{"compound": "RePN4", "space_group": "I-4", "method": "r²SCAN+rVV10", "formation enthalpy [eV per atom]": -0.05}
{"compound": "NaYHg₂S₄", "space_group": "No. 12", "method": "r²SCAN", "formation enthalpy [eV per atom]": -1.11}
{"compound": "CaCo₃Ge₂", "space_group": "No. 191", "method": "r²SCAN", "crystal density [g/cm³]": 6.92, "cohesive energy per atom [eV per atom]": 4.17}
{"compound": "LiCrS2", "space_group": "I41/amd", "method": "HSE06", "theoretical smallest valence-to-conduction band separation at the same k-point [eV]": 1.64}
{"compound": "ScNbFeB₂", "space_group": "No. 65", "method": "r²SCAN", "crystal density [g/cm³]": 6.14, "formation energy with respect to competing phases [meV per atom]": 156, "cohesive energy per atom [eV per atom]": 6.01, "DOS at E_F [per eV per atom]": 0.37}
{"compound": "Ra₂YPaO₆", "space_group": "No. 87", "method": "r²SCAN", "volume per atom [A^3/atom]": 17.3}
{"compound": "Cu₃Ge₄ReO₁₂", "space_group": "No. 148", "system": "transition: Curie", "method": "r²SCAN linear response, Monte Carlo", "T_C from linear-response J_ij [K]": 260}
{"compound": "LiOsB", "space_group": "No. 43", "method": "r²SCAN", "crystal density [g/cm³]": 9.56, "formation energy with respect to competing phases [meV per atom]": -23, "cohesive energy per atom [eV per atom]": 5.49, "DOS at E_F [per eV per atom]": 0.19}
{"compound": "Sr₂FeGaO₅", "space_group": "No. 46", "method": "PBEsol", "crystal density [g/cm³]": 5.42, "DOS at E_F [per eV per atom]": 0.21}
{"compound": "TlBa2TaO6", "space_group": "I4/m", "method": "r²SCAN+rVV10", "magnetic moment per atom [μB/atom]": 0.00}
{"compound": "BaCa₂As₂", "space_group": "No. 164", "method": "r²SCAN", "magnetic moment per atom [μB/atom]": 0.00}
{"compound": "KFeHfTe₄", "space_group": "No. 8", "method": "r²SCAN", "formation enthalpy [eV per atom]": -0.71}
{"compound": "Sr₂TiVO₆", "space_group": "No. 123", "method": "r²SCAN", "formation enthalpy [eV per atom]": -3.24}
{"compound": "AuBe5-type ZrNi₅", "space_group": "No. 216", "method": "r²SCAN", "formation enthalpy [eV per atom]": -0.30, "measured": "formation enthalpy -210 kJ/mol"}
{"compound": "ScSeBr", "space_group": "No. 59", "method": "PBE", "crystal density [g/cm³]": 3.57, "formation energy with respect to competing phases [meV per atom]": -3, "cohesive energy per atom [eV per atom]": 4.44}
{"compound": "Fe₃GaGe₂", "space_group": "No. 191", "method": "PBE", "formation enthalpy [eV per atom]": -0.19}
{"compound": "GeReF8", "space_group": "P4/mmm", "method": "r²SCAN", "volume per atom [A^3/atom]": 12.2}
{"compound": "inverse spinel magnesium gallium oxide", "space_group": "No. 74", "method": "r²SCAN", "theoretical bandgap [eV]": 3.45}
{"compound": "KLi₂GdN₂", "space_group": "No. 164", "method": "r²SCAN", "magnetic moment per atom [μB/atom]": 1.17}
{"compound": "FeCl₂ (iron(II) chloride)", "space_group": "No. 12", "system": "element: Fe", "method": "r²SCAN+U+V (U and V by linear response)", "largest magnetic moment on any atom calculated with r2SCAN+U+V [Bohr magnetons]": 3.67}
{"compound": "LaThTe₂Cl₃", "space_group": "No. 63", "method": "r²SCAN+rVV10", "magnetic moment per atom [μB/atom]": 0.00}
{"compound": "B2 NdZn", "method": "r²SCAN", "formation enthalpy [eV per atom]": -0.34}
{"compound": "Lu(OH)₂Cl", "space_group": "No. 11", "method": "G₀W₀@r²SCAN, before the exciton", "theoretical QP gap E_g (G₀W₀, no e–h interaction) [eV]": 7.80}
{"compound": "Mg₂Hf₃Ta₂O₁₃", "space_group": "No. 1", "method": "PBE", "formation enthalpy [eV per atom]": -3.05}